Simulation summary

1. ScZn2 (space group P63/mmc): rev-vdW-DF2 volume per atom 17 Å³/atom
2. alpha-Ta2C (space group P-3m1): rev-vdW-DF2 volume per atom 14 Å³/atom; vs experiment: volume = 13.77 Å³/atom (293 K, diffraction)